{"formula": "barium telluride BaTe", "sg": "Pm-3m", "measured": "BaTe (Fm-3m): volume = 42.62 Å³/atom (diffraction)", "xc": "PET-OMAD-S (machine-learned potential)", "mean atomic volume [Å3/atom]": 36.4}
{"formula": "CuZrGeAs(100) surface", "sg": "P4/nmm", "case": "3.7 Å film", "xc": "HSE06", "remark": "doubtful", "workfunction [eV]": 4.77}
{"formula": "Yb2PdPt5", "sg": "I4/mmm", "xc": "r²SCAN", "mass per unit volume [g/cc]": 17.57, "mean nearest-neighbour (NN) spacing [Å]": 2.867, "unit cell dimension a [Å]": 5.734, "lattice parameter c [Å]": 8.212, "mean nearest-neighbour (NN) distance of platinum for a coordination number of 12 [Å]": 2.879, "mean nearest-neighbour (NN) distance of palladium for a coordination number of 12 [Å]": 2.879}
{"formula": "intermetallic Nb3Pd", "sg": "Pm-3n", "case": "neutral Nb monovacancy, 32-atom cell, Nb-rich", "xc": "r²SCAN", "formation energy [eV]": 2.45}
{"formula": "ordered Cd0.25Hg0.25Zn0.5SnSb2", "sg": "C2", "xc": "r²SCAN", "computed band gap [eV]": 0.00}
{"formula": "Cd3ZnS3Te", "sg": "P3m1", "xc": "r²SCAN", "unit cell dimension a [Å]": 4.178, "lattice parameter c [Å]": 13.82}
{"formula": "intermetallic Zr3Fe2Rh", "case": "thin (110)-oriented layer, about 9 Å thick ({110} on the underlying cubic axes)", "xc": "HSE06", "computed band gap [eV]": 0.00}
{"formula": "scandium hafnium nitride ScHf6N8", "sg": "Fm-3m", "case": "neutral antisite Sc on the Hf sublattice, 30-atom cell", "xc": "rev-vdW-DF2", "DOS within ~0.4 eV of E_F [states/eV per atom]": 0.147}